LDA predicts that AlHBr (Immm) (remark: doubtful: it includes the strain energy of another functional's geometry) has a formation energy of -0.3 eV per atom.

PET-OMAD-S (machine-learned potential) predicts that ordered Ba0.5Ca0.5ZnAg (P-3m1) has a formation energy of -0.2 eV per atom.

r2SCAN predicts that BeSnPAs (I2_12_12_1) (remark: without LO-TO splitting) has a highest zone-center phonon of 542 cm⁻¹.

optB88-vdW predicts that CdHg2MnS4 (Cm) (remark: not the ground state) has a density of states within about 0.2 eV of the Fermi level of 0.034 states/eV per atom, a spin polarisation near the Fermi level of 87.74 % and a largest spin moment on one atom of 4.237 μB.

HSE06 predicts that In6GaNAs6 (R3m) (remark: doubtful: it includes the strain energy of another functional's geometry) has a formation energy of -0.1 eV per atom.

r2SCAN predicts that KCuCl2 (R-3m) ((0001) in-plane biaxial strain of -1%) has a lattice constant a of 4.726 Å, a lattice constant c of 21.66 Å, a density of 2.063 g/cm³, a mean distance to the nearest neighbour of 2.350 Å, a shortest distance from Cu to its first shell of neighbours of 2.092 Å and a longest distance from Cu to its first shell of neighbours of 2.092 Å.

r2SCAN predicts that Pb2ZnSSe2 (P-3m1) (with the lattice vectors of Pb2SnSSe2) has a mean distance to the nearest neighbour of 2.963 Å and a mean distance from the Zn site to its 6 nearest neighbours of 2.861 Å.

MVS gives Ta2O5 (Cmmm) (+3.6% biaxial strain in the (100) plane) a computed smallest direct gap of 3.374 eV. Measurements on unstrained Ta2O5 (Amm2) find a band gap of 4.0 eV (powder, diffuse reflectance).

vdW-DF-cx predicts that Sr3Al2Se6 (I4/mmm) has a computed band gap of 0.0 eV.

PET-OMat-S (machine-learned potential) gives ordered Ga0.5Al0.5P0.25Sb0.75 (Fmm2) a formation energy of -0.2 eV per atom.

HSE06 predicts that ordered Ba2.5Sr0.5OSe2 (C2/m) has a lowest optical phonon at the zone centre (negative if imaginary) of 37.51 cm⁻¹.

rVV10 predicts that ordered AlSi0.5Ge0.5Te3 (Cm) has an electron effective mass of 0.10 electron masses.